DFT results

Q: What does r2SCAN give for rhombohedral Co7Ti4Ge3Si3 (space group #160) (biaxial ε_∥ = -2%, (0001) plane)?
A: The length of lattice vector a is 10.41 Å, the c-axis length is 6.596 Å, the mass per unit volume is 7.296 g/cc, the ⟨d_NN⟩ is 2.351 Å, the min. Co–1NN distance is 2.246 Å and the d_max from Co to its first coordination shell is 2.698 Å.

Task: estimate the PBEsol result for orthorhombic AlBiPAs (space group #25).
Answer: length of lattice vector a 4.044 Å, unit-cell edge length b 4.269 Å, c-axis length 6.280 Å, mass per unit volume 5.235 g/cc, ⟨d_NN⟩ 2.499 Å and min. P–1NN distance 2.371 Å

Task: estimate the PBE+D3(BJ) result for ZrSe2 (space group P-3m1) (-2% uniaxial strain along [1-100]).
Answer: length of lattice vector a 3.681 Å, c-axis length 6.031 Å, mass per unit volume 5.776 g/cc, ⟨d_NN⟩ 2.668 Å, min. Se–1NN distance 2.668 Å and d_max from Se to its first coordination shell 2.681 Å
Experimentally, unstrained ZrSe2 (C6 (CdI2 type), P-3m1) has a = 3.76, c = 6.15 Å (298 K, Zr-rich, Zr excess 0.05 to 0.08). Experimentally, unstrained ZrSe2 (hexagonal, P-3m1) has a density of 5.48 g/cm³.

Task: estimate the LDA result for monoclinic VTiNb2O8 (space group #8) (uniaxial strain ε = +0.75% along [001]).
Answer: length of lattice vector a 12.26 Å, unit-cell edge length b 3.845 Å, c-axis length 6.575 Å, mass per unit volume 4.637 g/cc, ⟨d_NN⟩ 1.878 Å and min. Ti–1NN distance 1.760 Å

Q: What does PBE+U give for tetragonal Cr2Dy2O7 (space group #88)?
A: The length of lattice vector a is 7.112 Å and the c-axis length is 10.04 Å.

Task: estimate the rev-vdW-DF2 result for monoclinic NbFeSe4 (space group #10) (under 1 GPa pressure).
Answer: length of lattice vector a 5.704 Å, unit-cell edge length b 3.418 Å, c-axis length 6.094 Å, mass per unit volume 6.495 g/cc, ⟨d_NN⟩ 2.454 Å and min. Fe–1NN distance 2.421 Å

Task: estimate the PBEsol result for orthorhombic CrTi2Zr2N5 (space group #71) (uniaxial strain ε = +4.5% along [100]).
Answer: length of lattice vector a 3.217 Å, unit-cell edge length b 4.336 Å, c-axis length 15.13 Å, mass per unit volume 6.298 g/cc, ⟨d_NN⟩ 2.152 Å and min. Cr–1NN distance 2.168 Å

Task: estimate the PBEsol result for trigonal Zn3CdMg2Se6 (space group #156) (biaxial ε_∥ = +0.5%, (11-20) plane).
Answer: length of lattice vector a 4.104 Å, c-axis length 20.36 Å, mass per unit volume 4.669 g/cc, ⟨d_NN⟩ 2.489 Å, min. Zn–1NN distance 2.443 Å and d_max from Zn to its first coordination shell 2.491 Å

Task: estimate the rev-vdW-DF2 result for trigonal Mo2W2Se3Te5 (space group #156) (uniaxial strain ε = -2% along [0001]).
Answer: length of lattice vector a 3.450 Å, c-axis length 26.87 Å, mass per unit volume 8.601 g/cc, ⟨d_NN⟩ 2.656 Å, min. Mo–1NN distance 2.561 Å and d_max from Mo to its first coordination shell 2.723 Å

Q: What does PBEsol give for FeCoB (space group Ima2) (+3% biaxial strain in the (001) plane)?
A: The length of lattice vector a is 4.272 Å, the unit-cell edge length b is 5.125 Å, the c-axis length is 4.852 Å, the mass per unit volume is 7.853 g/cc, the ⟨d_NN⟩ is 2.114 Å and the min. B–1NN distance is 2.104 Å.

Q: What does PBE give for rhombohedral RuBiO3 (space group #161) (biaxial ε_∥ = -1.6%, (0001) plane)?
A: The length of lattice vector a is 5.703 Å, the c-axis length is 13.14 Å, the mass per unit volume is 9.636 g/cc, the ⟨d_NN⟩ is 2.120 Å, the min. O–1NN distance is 2.059 Å and the d_max from O to its first coordination shell is 2.063 Å.

Q: What does PBEsol give for BaSc2SnO6 (space group R32)?
A: The length of lattice vector a is 5.670 Å, the c-axis length is 14.30 Å, the mass per unit volume is 5.530 g/cc, the ⟨d_NN⟩ is 2.050 Å, the min. O–1NN distance is 1.994 Å and the d_max from O to its first coordination shell is 2.239 Å.

Task: estimate the PBEsol result for orthorhombic perovskite BTO (biaxial ε_∥ = +1.5%, (010) plane).
Answer: length of lattice vector a 4.014 Å, unit-cell edge length b 5.619 Å, c-axis length 5.757 Å, mass per unit volume 5.964 g/cc, ⟨d_NN⟩ 2.076 Å and min. Ba–1NN distance 2.785 Å
Experimentally, BaTiO3 (Amm2) has a = 3.99, b = 5.669, c = 5.682 Å (diffraction, on the paper's own axes). Experimentally, unstrained BaTiO3 (HT phase) has a density of 6.1 g/cm³.

Task: estimate the PBE result for a sheet of In6Se5S.
Answer: length of lattice vector a 4.042 Å, unit-cell edge length b 20.99 Å, ⟨d_NN⟩ 2.643 Å and out-of-plane distance between the outermost atoms 5.426 Å

Q: What does r2SCAN give for orthorhombic Si3Ge5 (space group #25) (biaxial ε_∥ = -0.75%, (100) plane)?
A: The length of lattice vector a is 3.960 Å, the unit-cell edge length b is 7.833 Å, the c-axis length is 5.525 Å, the mass per unit volume is 4.335 g/cc, the ⟨d_NN⟩ is 2.385 Å and the min. Ge–1NN distance is 2.400 Å.

Q: What does rev-vdW-DF2 give for monoclinic NiMnP2S6 (space group #5) (biaxial ε_∥ = -2.4%, (001) plane)?
A: The length of lattice vector a is 5.742 Å, the unit-cell edge length b is 9.957 Å, the c-axis length is 6.661 Å, the mass per unit volume is 3.345 g/cc, the ⟨d_NN⟩ is 2.118 Å and the min. S–1NN distance is 2.031 Å.

Q: What does PBE give for tetragonal Ti2CN (space group #123)?
A: The length of lattice vector a is 3.032 Å, the c-axis length is 4.290 Å, the mass per unit volume is 5.125 g/cc and the ⟨d_NN⟩ is 2.144 Å.

Task: estimate the PBEsol result for Hf4ZnSn (space group C2/m) (-1.5% biaxial strain in the (001) plane).
Answer: length of lattice vector a 10.47 Å, unit-cell edge length b 3.591 Å, c-axis length 6.698 Å, mass per unit volume 12.45 g/cc, ⟨d_NN⟩ 2.896 Å and min. Sn–1NN distance 2.985 Å

Task: estimate the PBE+D3(BJ) result for trigonal Ga3InTeSe3 (space group #156) (biaxial ε_∥ = +1%, (0001) plane).
Answer: length of lattice vector a 3.946 Å, c-axis length 16.19 Å, mass per unit volume 5.237 g/cc, ⟨d_NN⟩ 2.555 Å, min. Te–1NN distance 2.781 Å and d_max from Te to its first coordination shell 2.781 Å

Q: What does PBEsol give for tetragonal BiInCs2Cl6 (space group #123)?
A: The length of lattice vector a is 5.517 Å, the c-axis length is 11.06 Å, the mass per unit volume is 3.958 g/cc, the ⟨d_NN⟩ is 2.928 Å, the min. Cl–1NN distance is 2.709 Å and the d_max from Cl to its first coordination shell is 2.819 Å.

Task: estimate the r2SCAN result for monoclinic InSc3N4 (space group #11) (uniaxial strain ε = +1.5% along [100]).
Answer: length of lattice vector a 5.640 Å, unit-cell edge length b 3.215 Å, c-axis length 10.63 Å, mass per unit volume 5.343 g/cc, ⟨d_NN⟩ 2.249 Å and min. In–1NN distance 2.306 Å

Q: What does PBEsol give for tetragonal NbZr2HfO8 (space group #115)?
A: The length of lattice vector a is 3.565 Å, the c-axis length is 10.22 Å, the mass per unit volume is 7.438 g/cc, the ⟨d_NN⟩ is 2.062 Å, the min. Zr–1NN distance is 2.071 Å and the d_max from Zr to its first coordination shell is 2.073 Å.

Task: estimate the PBE result for Sc2RuBiO6 (space group R3) (+0.75% biaxial strain in the (0001) plane).
Answer: length of lattice vector a 5.519 Å, c-axis length 14.61 Å, mass per unit volume 6.410 g/cc, ⟨d_NN⟩ 2.087 Å, min. Sc–1NN distance 2.066 Å and d_max from Sc to its first coordination shell 2.260 Å

Task: estimate the PBEsol result for rhombohedral AlGaO3 (space group #161) (uniaxial strain ε = -3% along [0001]).
Answer: length of lattice vector a 4.922 Å, c-axis length 12.81 Å, mass per unit volume 5.365 g/cc, ⟨d_NN⟩ 1.878 Å, min. Ga–1NN distance 1.910 Å and d_max from Ga to its first coordination shell 2.090 Å